First-principles data

According to r²SCAN, Ru incorporated on the Ir sublattice (Ru_Ir) (site 2 of 3) in Y₂FeIr₄P₃ (#21) (1 in 12) has a cell length a of 5.720 Å, a lattice parameter b of 5.720 Å, a c-axis lattice parameter of 9.800 Å, a mean dopant-site bond length (CN = 4) of 2.387 Å and a change in average atomic volume of -0.121 %.
At the r²SCAN level, In incorporated on the Ge sublattice (In_Ge) (site 3 of 3) in Ca₂NbPt₃Ge₄ (#21) (1 in 12) shows a cell length a of 5.928 Å, a lattice parameter b of 5.939 Å, a c-axis lattice parameter of 11.05 Å, a mean dopant-site bond length (CN = 5) of 2.757 Å and a change in average atomic volume of 1.614 %.
At the r²SCAN level, Mn substituting for Ti in Ti3Zn3N (Fd-3m) (1 in 12) shows a cell length a of 11.38 Å, a mean dopant-site bond length (CN = 2) of 2.064 Å and a change in average atomic volume of -0.591 %.
At the r²SCAN level, Ca substituting for Mg in Mg2In3MnS8 (R-3m) (1 in 4) shows a cell length a of 7.669 Å, a c-axis lattice parameter of 18.40 Å, a mean dopant-site bond length (CN = 4) of 2.628 Å and a change in average atomic volume of 2.587 %.
According to r²SCAN, TaW2Mo3 (P4/mmm) has a cell length a of 3.175 Å and a c-axis lattice parameter of 9.553 Å.
According to r²SCAN, CsK₂I₃ (#164) has a cell length a of 5.158 Å, a c-axis lattice parameter of 12.78 Å, a crystal density of 3.337 g/cm^3, a nearest-neighbor distance averaged over all atoms of 3.620 Å and an average distance between K and its 6 nearest neighbours of 3.576 Å.
According to r²SCAN, Br incorporated on the Se sublattice (Br_Se) in rocksalt lead(II) selenide (#225) (1 in 16) has a cell length a of 6.197 Å, a mean dopant-site bond length (CN = 6) of 3.228 Å and a change in average atomic volume of 0.940 %.
According to r²SCAN, Cr incorporated on the Pt sublattice (Cr_Pt) (site 1 of 3) in Pt₃Al (#127) (1 in 24) has a cell length a of 5.488 Å, a c-axis lattice parameter of 7.835 Å, a mean dopant-site bond length (CN = 12) of 2.761 Å and a change in average atomic volume of 0.023 %.
At the r²SCAN level, As incorporated on the Ge sublattice (As_Ge) in BaRh₂Ge₂ (#139) (25% As) shows a cell length a of 4.128 Å, a c-axis lattice parameter of 12.69 Å, a mean dopant-site bond length (CN = 4) of 2.420 Å and a change in average atomic volume of 1.154 %.
At the r²SCAN+D3(BJ) level, Cd incorporated on the Ta sublattice (Cd_Ta) (site 1 of 2) in 4Hc-tantalum diselenide (#186) (1 in 12) shows a cell length a of 3.481 Å, a c-axis lattice parameter of 25.64 Å, a mean dopant-site bond length (CN = 6) of 2.798 Å and a change in average atomic volume of 1.920 %.
According to r²SCAN, Pb incorporated on the Ta sublattice (Pb_Ta) in zinc tantalate (#136) (1 in 8) has a cell length a of 4.758 Å, a c-axis lattice parameter of 9.287 Å, a mean dopant-site bond length (CN = 6) of 2.146 Å and a change in average atomic volume of 1.863 %.
At the r²SCAN level, B2PSb (R3m) shows a cell length a of 3.474 Å and a c-axis lattice parameter of 34.07 Å.
According to r²SCAN, Al substituting for Cd (site 3 of 4) in Cd4ZnSeTe4 (Cm) (8.33% Al) has a cell length a of 14.87 Å, a lattice parameter b of 4.526 Å, a c-axis lattice parameter of 11.04 Å, a mean dopant-site bond length (CN = 4) of 2.662 Å and a change in average atomic volume of 0.120 %.
According to r²SCAN, A15 Nb₃Au has a cell length a of 5.213 Å, a crystal density of 11.15 g/cm^3, a nearest-neighbor distance averaged over all atoms of 2.684 Å and an average distance between Nb and its 14 nearest neighbours of 3.029 Å. Experiment gives Nb3Au (Pm-3n) a = 5.21 Å (A15).
At the r²SCAN level, ScHfZnIn (#99) shows a cell length a of 3.173 Å, a c-axis lattice parameter of 7.885 Å, a crystal density of 8.442 g/cm^3, a nearest-neighbor distance averaged over all atoms of 2.928 Å and a minimum atomic pair distance r_min of 2.856 Å.
At the r²SCAN+rVV10 level, SnGeTe₂ (#26) shows a cell length a of 4.256 Å, a lattice parameter b of 4.766 Å, a c-axis lattice parameter of 11.93 Å, a crystal density of 6.126 g/cm^3, a nearest-neighbor distance averaged over all atoms of 2.802 Å and an average spacing between adjacent layers of 5.967 Å.
According to r²SCAN, delafossite silver gallium oxide (#166) has a cell length a of 2.991 Å and a c-axis lattice parameter of 18.63 Å. As measured, it has a = 2.991, c = 18.555 Å (3-layer polytype, powder XRD).
According to r²SCAN, In₃GaP₃Sb (#38) has a cell length a of 4.221 Å, a lattice parameter b of 8.401 Å and a c-axis lattice parameter of 11.94 Å.
At the r²SCAN level, Sb substituting for Lu in M'-LuTaO4 (P2/c) (1 in 4) shows a cell length a of 5.098 Å, a lattice parameter b of 5.482 Å, a c-axis lattice parameter of 5.296 Å, a mean dopant-site bond length (CN = 8) of 2.458 Å and a change in average atomic volume of 2.385 %.
At the r²SCAN level, Sr₂PtH₄ (#139) shows a cell length a of 3.836 Å and a c-axis lattice parameter of 13.97 Å.
At the HSE level, orthorhombic-I zirconium oxide (#61) shows a cell length a of 5.084 Å, a lattice parameter b of 10.07 Å, a c-axis lattice parameter of 5.248 Å, a crystal density of 6.093 g/cm^3, a nearest-neighbor distance averaged over all atoms of 2.082 Å and a minimum atomic pair distance r_min of 2.047 Å. When it is measured, a = 10.086, b = 5.261, c = 5.091 Å (powder, time-of-flight neutron diffraction, on the paper's own axes). When ZrO2 (phase not stated) is measured, the density is 6 g/cm³ (commercial gauge block ceramic).
According to HSE, RbNa₂Bi (#59) has a cell length a of 5.495 Å, a lattice parameter b of 7.289 Å, a c-axis lattice parameter of 7.737 Å, a crystal density of 3.649 g/cm^3, a nearest-neighbor distance averaged over all atoms of 3.402 Å and a minimum atomic pair distance r_min of 3.227 Å.
According to r²SCAN, Li incorporated on the Ga sublattice (Li_Ga) (site 1 of 2) in MgGa₃ (#139) (6.67% Li) has a cell length a of 4.113 Å, a c-axis lattice parameter of 8.376 Å, a mean dopant-site bond length (CN = 12) of 2.912 Å and a change in average atomic volume of -0.666 %.
According to r²SCAN, Ag₂₀FeCu₁₁ (#107) has a cell length a of 5.740 Å and a c-axis lattice parameter of 29.47 Å.